Crystal, Symmetry, Case, lab value, Theory, Remark, Formation enthalpy [eV per atom]
Pd2Pb2SeS, Pc, 2 + 2 superlattice, -, rMS-RPBEl, doubtful: it includes the strain energy of another functional's geometry, -0.27
BaNiPdGa, P21/m, 2 + 2 superlattice, -, PBEsol, -, -0.46
Fe₂Co₄ZnSi, P4/nmm, 2/2 superlattice, -, r2SCAN, -, -0.28
3R-molybdenum(IV) sulfide, -, -, "MoS2 (hexagonal, P63/mmc): formation enthalpy = -275.7 kJ/mol (298 K)", LDA, doubtful: it includes the strain energy of another functional's geometry, -1.19
SrCaAg₂P₂, P-3m1, -, -, RPA@r2SCAN, -, -0.81
SnGeSi₂C₂, Pmm2, 2/2 superlattice, -, HSE06, doubtful: it includes the strain energy of another functional's geometry, 0.53
Ta6GaPt, Pm-3, -, -, vdW-DF-cx, doubtful: it includes the strain energy of another functional's geometry, -0.25
SrLaCo, Cmcm, -, -, HSE06, -, 0.25
GeS2, P42/nmc, -, "GeS2 (P21/c): formation enthalpy = -125 kJ/mol (at 298 K, by fluorine bomb calorimetry)", r2SCAN+D3(BJ), -, -0.44
MgCoNiIn, F-43m, -, -, r2SCAN, doubtful, -0.07
CaZnBiH, P3m1, -, -, HSE06, -, -0.48
NbMoSe4, R3m, 4 + 4 superlattice, -, r2SCAN+D3(BJ), -, -0.85
Co2NiPdSi4, P1, 1 + 1 superlattice, -, LDA, doubtful: it includes the strain energy of another functional's geometry, -0.56
Cr2B3, Cmcm, -, -, MACE-MPA-0 (machine-learned potential), -, -0.44
Ca2Ni3CuSiGe, P3m1, 2 + 2 superlattice, -, r2SCAN, -, -0.45
CsNiS2, R-3m, -, -, r2SCAN+rVV10, doubtful: it includes the strain energy of another functional's geometry, -0.71
LiCu₃, I4/mmm, -, -, RPA@r2SCAN, -, -0.02
YRuPd, Imma, -, -, PBEsol, -, -0.50
Ca₂MgBeSb₂H₂, P3m1, 3/3 superlattice, -, HSE06, -, -0.59
W₄Cr, R-3m, -, -, r2SCAN, -, 0.12
HfZrNi₂Ge₄, P4mm, -, -, HSE06, -, -0.58
vanadium diselenide, R3m, -, -, optB88-vdW, doubtful: it includes the strain energy of another functional's geometry, -0.73
Zr2Mn2Zn6CuHg, R3m, 1 + 1 superlattice, -, HSE06, doubtful: it includes the strain energy of another functional's geometry, -0.04
CoNiIr4Si4, P-3m1, 2 + 2 superlattice, -, OFR2, -, -0.56